Simulation summary

AlN (#225) by PET-OMat-S+D3(BJ) (machine-learned potential) -> average volume per atom 8.2 A^3/atom [lab value: AlN (P63mc): volume = 10.43 Å³/atom (diffraction)]
Ru6WNbSi4 (#139), -0.5% uniaxial strain parallel to [001] by HISS -> average volume per atom 12.9 A^3/atom
ScInAl2N4 (Cm) by PET-OMat-S (machine-learned potential) -> average volume per atom 10.5 A^3/atom
Cd2Sn2As2BiSb (#5), 2 GPa by LDA -> average volume per atom 29.7 A^3/atom
Hf2ZrS2Se4 (#156) by SCAN+rVV10 -> average volume per atom 24.3 A^3/atom
Nb2Sc5O12 (#12) by PET-MAD-S 1.6 (machine-learned potential) -> average volume per atom 11.6 A^3/atom
Ga3AlN2Sb2 (R3m) by SevenNet-0 (machine-learned potential) (remark: doubtful: it relaxed to a cell whose proportions differ from the given one's by over 8%) -> average volume per atom 18.0 A^3/atom
MnGa (Cmcm) by r2SCAN -> average volume per atom 14.6 A^3/atom
Zn2IrCd (#119) by PET-OMat-S (machine-learned potential) -> average volume per atom 15.7 A^3/atom
ordered Hg0.2Zn0.8Te (#160), -1.5% uniaxial strain parallel to [1-100] by Stillinger-Weber (force field) -> average volume per atom 29.2 A^3/atom
ThCs2Cl4Br2 (#12) by r2SCAN -> average volume per atom 36.2 A^3/atom
AlIrTaLi (#216), 4 GPa by MACE-MPA-0 (machine-learned potential) -> average volume per atom 14.2 A^3/atom
AlScCs2Te4 (#5) by HSE06 -> average volume per atom 44.5 A^3/atom
4H-SiC, (0001) biaxial strain, ε = -2.4% by r2SCAN -> average volume per atom 9.9 A^3/atom [lab value: unstrained SiC (R3m): volume = 10.35 Å³/atom (diffraction)]
ordered Sn0.4Si0.1Ge0.5 (#44) by GFN1-xTB (tight binding) -> average volume per atom 27.1 A^3/atom
Au3SbSeTe3 (#160) by MACE-MPA-0 (machine-learned potential) -> average volume per atom 27.3 A^3/atom
ScGaAl2N4 (Cmmm) by HSE06 -> average volume per atom 9.3 A^3/atom
Ni3Ca2SrSi6 (#12) by MACE-MPA-0 (machine-learned potential) -> average volume per atom 17.9 A^3/atom
Sc4CN (#10) by HISS -> average volume per atom 16.8 A^3/atom
Y2ZnIn (P4/mmm), -1.2% uniaxial strain along [001] by HISS -> average volume per atom 24.5 A^3/atom
Sc2Te (I4/mmm), +1.5% biaxial strain in the (001) plane by r2SCAN -> average volume per atom 23.1 A^3/atom
spinel Mg2GeO4 by PET-OMAD-S (machine-learned potential) -> average volume per atom 10.1 A^3/atom [lab value: volume = 10.01 Å³/atom (diffraction)]
AgPtCd6 (#38) by r2SCAN -> average volume per atom 20.5 A^3/atom
Al3BNP3 (#8) by r2SCAN -> average volume per atom 15.6 A^3/atom